First-principles data

Ba2ZnTeO6 [R-3m] by HSE06 hybrid DFT → calculated E_g 3.84 eV [measured: band gap 3.52 eV (12-layer polytype, powder, UV-visible absorption)]
barium praseodymium zinc oxide (BaPr2ZnO5) [I4/mcm, No. 140] by HSE06 hybrid DFT (remark: 4f levels left out) → calculated E_g 4.49 eV
WO2Cl2 [Pmc21, No. 26] by HSE06 hybrid DFT → calculated E_g 3.26 eV [measured: WO2Cl2 (Cc): band gap 2.8 eV (UV-vis diffuse reflectance)]
BiCoO(AsO4) [P-1, No. 2] by r2SCANh → calculated E_g 3.50 eV
strontium gallium arsenide (SrGa2As2) [P2/m, No. 10] by DD-RSH-CAM with spin-orbit coupling → calculated E_g 0.91 eV
thallium mercury selenide (Tl2Hg3Se4) [C2/c, No. 15] by HSE06 hybrid DFT → calculated E_g 1.77 eV [measured: optical gap 1.57 eV (at an unstated temperature)]
Mg5TeSe4 [I-4m2, No. 119], start: r²SCAN by GW (G0W0 from r2SCAN) → calculated E_g 3.69 eV
MgTiPt2 intermetallic [P4/mmm, No. 123] by r2SCAN meta-GGA → calculated E_g 0.00 eV
indium gallium aluminum arsenide (InGa16Al15As32) [I-42m, No. 121] by r2SCANh → calculated E_g 1.93 eV
aluminum chromium tungsten oxide (Al7CrW12O48) [P1, No. 1] by HSE06 hybrid DFT → calculated E_g 5.03 eV
copper gallium selenide (CuGa5Se8) [P-42m, No. 111] by r2SCAN+rVV10 → calculated E_g 0.85 eV
InSbO3 [Pna21, No. 33] by HSE06 hybrid DFT → calculated E_g 3.58 eV
Ag2HgSiTeS3 [Cm, No. 8] by HSE06+D3 → calculated E_g 1.21 eV
Cs8Hg7TiH8F48 [Cm, No. 8] by HSE06 hybrid DFT → calculated E_g 1.81 eV
Zn2ScSbO6 [R3, No. 146] by HSE06 hybrid DFT → calculated E_g 4.14 eV
Ba(BrO3)2·H2O [C2/c] by HSE06 hybrid DFT → calculated E_g 5.98 eV
hafnium tungsten oxide (HfW2O8) [C2/c, No. 15], start: r²SCAN by GW (G0W0 from r2SCAN) → calculated E_g 5.69 eV
Ga2AlAsTe3 [P2221, No. 17] by HSE06 hybrid DFT → calculated E_g 1.28 eV
cadmium arsenide (CdAs2) [I4122, No. 98] by HSE06+D3 → calculated E_g 0.93 eV [measured: band gap 1.0 eV (tetragonal)]
iron boride (FeB2) [Pmmn, No. 59] by r2SCAN meta-GGA → calculated E_g 0.00 eV
scandium hafnium nitride (Sc5HfN4) [C2/m, No. 12] by r2SCAN+rVV10 → calculated E_g 0.00 eV
AgScS2 [R3m] by HSE06+D3 → calculated E_g 2.08 eV
bismuth gallium oxide (Bi3GaO6) [Cmc21, No. 36] by HSE06 hybrid DFT → calculated E_g 3.80 eV
calcium magnesium sulfide (CaMgS2) [R-3m, No. 166] by HSE06 hybrid DFT → calculated E_g 3.76 eV